Computed values

Ho1 Mn2 Si2 (I4/mmm, No. 139) was studied in r2SCAN meta-GGA (remark: 4f moments left out), where its volume scaling exponent of the magnetic moment equals 1.01 and its bulk modulus equals 131 GPa.
Within r2SCAN meta-GGA, YScRu4 (F-43m) is found to have a volume scaling exponent of the magnetic moment of 6.23 and a bulk modulus of 187 GPa.
Within r2SCAN meta-GGA, Mn1 S8 V3 (P63mc, No. 186) is found to have a volume scaling exponent of the magnetic moment of 1.18 and a bulk modulus of 57.9 GPa.
Within r2SCAN meta-GGA, Ce1 Rh2 Si2 (I4/mmm, No. 139) is found to have a volume scaling exponent of the magnetic moment of 2.28 and a bulk modulus of 138 GPa. Experiment gives it a bulk modulus of 139 GPa (295 K, X-ray powder diffraction to 13 GPa).
Within r2SCAN meta-GGA, CrMnCoGe (F-43m) is found to have a volume scaling exponent of the magnetic moment of 1.21 and a bulk modulus of 122 GPa.
Co1 Ir1 La1 (C2/m, No. 12) was studied in r2SCAN meta-GGA, where its volume scaling exponent of the magnetic moment equals 1.23 and its bulk modulus equals 126 GPa.
Within r2SCAN meta-GGA, Mn6Ga29 (P-1) is found to have a volume scaling exponent of the magnetic moment of 4.49 and a bulk modulus of 76.8 GPa.
Within r2SCAN meta-GGA, Cd2 Eu1 (Imma, No. 74) is found to have a volume scaling exponent of the magnetic moment of 0.03 and a bulk modulus of 39.0 GPa.
Sc3Ti4 (P63/m) was studied in r2SCAN meta-GGA, where its volume scaling exponent of the magnetic moment equals 5.74 and its bulk modulus equals 74.4 GPa.
Ca6 N2 P1 (C2/m, No. 12) was studied in r2SCAN meta-GGA, where its volume scaling exponent of the magnetic moment equals -0.02 and its bulk modulus equals 46.2 GPa.
Mn1 Nb1 Se4 V1 (Cm, No. 8) was studied in r2SCAN meta-GGA, where its volume scaling exponent of the magnetic moment equals 0.72 and its bulk modulus equals 60.5 GPa.
Within r2SCAN meta-GGA, Ag1 Co2 La5 (I4/mcm, No. 140) is found to have a volume scaling exponent of the magnetic moment of 2.23 and a bulk modulus of 37.2 GPa.
B4 Ba1 O12 Sc3 (R32, No. 155) was studied in r2SCAN meta-GGA, where its volume scaling exponent of the magnetic moment equals 0.60 and its bulk modulus equals 124 GPa.
Within r2SCAN meta-GGA, Cu1 La5 Mg4 (P4/mmm, No. 123) is found to have a volume scaling exponent of the magnetic moment of 3.64 and a bulk modulus of 37.0 GPa.
Co1 Ir1 O6 Sr1 (P312, No. 149) was studied in r2SCAN+U, where its volume scaling exponent of the magnetic moment equals 0.67 and its bulk modulus equals 98.4 GPa.
Within r2SCAN meta-GGA, Fe1 Ir6 Ru1 (P4/mmm, No. 123) is found to have a volume scaling exponent of the magnetic moment of 0.71 and a bulk modulus of 334 GPa.